Crystal, Space group, System, Functional, Remark, Result, expt.
monoclinic Ag1 F6 Rb2 Tl1, "C2/m, no. 12", -, M08-SO, -, computed smallest direct gap 5.946 eV, -
chalcopyrite AgGaSe2, -, pressure: 1 GPa, DFT (LDA), -, computed smallest direct gap 0.195 eV, AgGaSe2 (I-42d) at ambient pressure: band gap 1.83 eV (direct)
tetragonal Ge7 Si1, "P-4m2, no. 115", -, hybrid DFT (HSE06), -, computed smallest direct gap 1.162 eV, -
triclinic C26H10F2N4S2, "P-1, no. 2", -, HSE06+D3, -, computed smallest direct gap 0.961 eV, -
PbZnTe2, R3m, -, GW (G0W0 from r²SCAN), -, computed smallest direct gap 1.466 eV, -
monoclinic C1 F1 Sr1, "C2/m, no. 12", -, HSEsol, -, computed smallest direct gap 5.044 eV, -
K2TiWN4, I-4, -, MS-PBEl, -, computed smallest direct gap 2.201 eV, -
monoclinic Mg1 O2 Zn1, "Cm, no. 8", +1.6% equibiaxial strain in (001), DFT (r2SCAN), -, computed smallest direct gap 2.361 eV, "Mg1 O2 Zn1 (alloy, P63mc): band gap 4.5 eV (film)"
monoclinic Cu2 Ga2 S3 Te1, "C2, no. 5", -, PBEsol+D3(BJ), -, computed smallest direct gap 0.640 eV, -
monoclinic C8H10N2, "P21/c, no. 14", -, PBEsol+D3(BJ), -, computed smallest direct gap 6.189 eV, -
CHN5O3, Cc, -, GW (G0W0 from LDA), -, computed smallest direct gap 6.522 eV, -
orthorhombic Ca1 Cl8 Mg1 Sr2, "Cmmm, no. 65", "+2% (100) biaxial strain, out-of-plane dimension fixed", PBEsol+D3(BJ), -, computed smallest direct gap 4.651 eV, -
ZnIn2GeO6, R3, -, mBJ, -, computed smallest direct gap 3.565 eV, -
trigonal Mn1 Se1, "P-3m1, no. 164", +2% equibiaxial strain in (0001), TPSSh, -, computed smallest direct gap 2.386 eV; largest spin moment on one atom 4.343 μB; median energy of the optical transitions 5.855 eV, Mn1 Se1 (F-43m): band gap 3.4 eV (film)
enargite-type Cu3PSe4, -, -, AM05, doubtful: the gap is so narrow that the bands may be crossed or inverted, computed smallest direct gap 0.097 eV, "band gap 1.4 eV (powder, 295 K, diffuse reflectance)"
Na4SrTe2F2, P4/mmm, at 1 GPa, DFT (LDA), -, computed smallest direct gap 0.388 eV, -
tetragonal Sn1 Te4 Zn2, "I-42m, no. 121", -, PBE0, -, computed smallest direct gap 2.131 eV, -
monoclinic Al1 In1 S2, "Cm, no. 8", -, DFT-PBEsol, -, computed smallest direct gap 0.864 eV, -
half-Heusler TiPtGe, F-43m, -1.2% biaxial strain in the (110) plane, B3PW91, -, computed smallest direct gap 2.929 eV, -
tetragonal Cd1 Hg4 Te5, "I-4, no. 82", -, hybrid DFT (HSE06), -, computed smallest direct gap 0.203 eV, "Hg0.8Cd0.2Te (alloy, F-43m): band gap 0.16 eV (298 K, optical absorption)"
monoclinic Al2 Ga2 S5 Se1, "C2, no. 5", -, SCAN, -, computed smallest direct gap 1.747 eV, -
trigonal As3 In8 P4 Sb1, "P3m1, no. 156", -, TASK, doubtful: the gap is so narrow that the bands may be crossed or inverted, computed smallest direct gap 0.094 eV, -
cubic Ag2 Hf1 O6 S1, "Fm-3m, no. 225", pressure: 2.5 GPa, DFT (r2SCAN), -, computed smallest direct gap 2.918 eV, -
monoclinic Br1 Pt1 Se1, "C2/m, no. 12", -, hybrid DFT (HSE06), -, computed smallest direct gap 2.110 eV, -
BaZrO3, I4/mcm, +2.25% shear strain between [110] and [001], hybrid DFT (HSE06), -, computed smallest direct gap 4.675 eV; energy relative to the unstrained cell 2.102 meV/atom; shear stress 2.042 GPa, "unstrained BaZrO3 (cubic perovskite, Pm-3m): smallest direct gap 5.3 eV (Γ-Γ)"
hexagonal HgO, -, -1.5% equibiaxial strain in (10-10), HSE06+D3, -, "computed smallest direct gap 2.743 eV; energy relative to the unstrained cell 1.694 meV/atom; mean in-plane stress, positive in tension -0.881 GPa", -
trigonal Cd1 Cl6 Rb1 Sb1, "P312, no. 149", +2.4% equibiaxial strain in (0001), ωB97X, -, computed smallest direct gap 8.729 eV, -
cubic As1 Cs2 F6 Rb1, "Fm-3m, no. 225", "+2.4% (110) biaxial strain, out-of-plane dimension fixed", hybrid DFT (HSE06), -, "computed smallest direct gap 5.781 eV; energy relative to the unstrained cell 3.747 meV/atom; mean in-plane stress, positive in tension 1.373 GPa", -
monoclinic Ba1 O3 Ti1, "P21/m, no. 11", -, hybrid DFT (HSE06), -, computed smallest direct gap 5.450 eV, "Ba1 O3 Ti1 (P4mm): smallest direct gap 3.05 eV (298 K, optical absorption)"
triclinic C6H10Cl4N4Sn, "P-1, no. 2", -, HISS, -, computed smallest direct gap 2.783 eV, -
Ag2ZnSiO4, Pc, -, hybrid DFT (HSE06), -, computed smallest direct gap 2.336 eV, -
rhombohedral Cs1 Cu1 F6, "R-3, no. 148", +1.5% equibiaxial strain in (10-10), hybrid DFT (HSE06), -, "computed smallest direct gap 2.966 eV; energy relative to the unstrained cell 0.648 meV/atom; mean in-plane stress, positive in tension 0.391 GPa", -